Calculations on tetragonal ScTi₂VZn₂ (P4/mmm) with PBE yield a volume of 16.6 Å³ per atom. Calculations on monoclinic Sr₈Fe₂As₂Se₇ (C2/m) with r2SCAN+rVV10 yield a volume of 27.8 Å³ per atom. Calculations on monoclinic MnS₃ (C2/m) with PBE yield a volume of 17.3 Å³ per atom. With r2SCAN+rVV10, we obtain for Gd5Cu10Ge3Si7 (I4mm) a volume of 15.9 Å³ per atom. With PBE+U, we obtain for monoclinic Na₂NiOsO₆ (P2₁/c) a volume of 11.4 Å³ per atom. Calculations on CoSbTe (P21/c) with r2SCAN+rVV10 yield a volume of 20.6 Å³ per atom. Calculations on tetragonal MoRe₃Al₄ (P4mm) with PBE yield a volume of 14.6 Å³ per atom. Calculations on hexagonal Rh₂HfSi (P6₃/mmc) with PBE yield a volume of 16.0 Å³ per atom. Measurements on SrSb2O6 (P-31m) find a volume of 14.35 Å³/atom (294 K, diffraction). Calculations on PbSb2O6-type SrSb2O6 (P-31m) with HSE06 yield a volume of 14.5 Å³ per atom. With PBE, we obtain for CoGa2 (Cmmm) a volume of 14.8 Å³ per atom. Calculations on LaCo3NiB4 (P2) with PBE yield a volume of 10.8 Å³ per atom. When CuInMo2O8 (C2/c) is measured, the volume is 11.46 Å³/atom (diffraction). Calculations on rhombohedral CuInMo₂O₈ (R3̄) with r2SCAN yield a volume of 24.2 Å³ per atom. With r2SCAN+rVV10, we obtain for triclinic Cs₄Cu₂Fe₄O₉ (P1̄) a volume of 18.7 Å³ per atom. With r2SCAN, we obtain for trigonal Sr₅Zn₄Ga₆ (P3̄m1) a volume of 25.0 Å³ per atom. Experiment gives ThIn (Pbcm) a volume of 29.22 Å³/atom (diffraction). Calculations on tetragonal ThIn (I4₁/amd) with PBEsol yield a volume of 27.6 Å³ per atom. Calculations on orthorhombic LiLaO₂ (Pnma) with PBE yield a volume of 14.8 Å³ per atom. Calculations on tetragonal BaCoGe₂O₆ (I4/m) with r2SCAN+U yield a volume of 15.5 Å³ per atom. In the lab, KAlH4 (I41/a) shows a volume of 15.62 Å³/atom (diffraction). With HSE06, we obtain for tetragonal KAlH₄ (potassium aluminum hydride) (I4₁/a) a volume of 15.3 Å³ per atom. With r2SCAN, we obtain for rhombohedral SrSiF₆ (strontium fluorosilicate) (R3̄m) a volume of 11.6 Å³ per atom. Calculations on orthorhombic K₂CrS₂ (Ibam) with PBE yield a volume of 26.7 Å³ per atom. With PBE, we obtain for orthorhombic HoRuB₂ (Pnma) a volume of 12.4 Å³ per atom. Calculations on rhombohedral EuCO₃ (europium(II) carbonate) (R3̄c) with r2SCAN yield a volume of 14.3 Å³ per atom. With r2SCAN+rVV10, we obtain for hexagonal RbCdSb (P6₃/mmc) a volume of 36.3 Å³ per atom. Calculations on orthorhombic CaLaB₈ (Cmmm) with PBE yield a volume of 10.8 Å³ per atom. With r2SCAN+rVV10, we obtain for orthorhombic Ni₃UO₆ (Cmc2₁) a volume of 11.2 Å³ per atom. In experiments on Mn3GaN (Pm-3m), the volume is 11.85 Å³/atom (diffraction). With r2SCAN, we obtain for cubic Mn₃GaN (manganese gallium nitride) (Pm3̄m) (no spin) a volume of 10.3 Å³ per atom. With PBE0, we obtain for beta-HfB₂O₅ a volume of 8.5 Å³ per atom. Calculations on tetragonal V₂Co₅Si₃ (I4/m) with r2SCAN yield a volume of 11.0 Å³ per atom. Experiment gives ErCrO4 (I41/amd) a volume of 12.84 Å³/atom (diffraction). With PBE, we obtain for zircon-type ErCrO₄ a volume of 13.2 Å³ per atom. With r2SCAN, we obtain for Ba5Mn2Sn2Te3 (I4/mmm) a volume of 38.2 Å³ per atom. Calculations on monoclinic NH₄PCl₄ (P2₁) with r2SCAN+D4 yield a volume of 18.1 Å³ per atom. Experimentally, TlCrS2 (R3m) has a volume of 19.80 Å³/atom (diffraction). With r2SCAN, we obtain for TlCrS2 (R-3m) a volume of 20.8 Å³ per atom.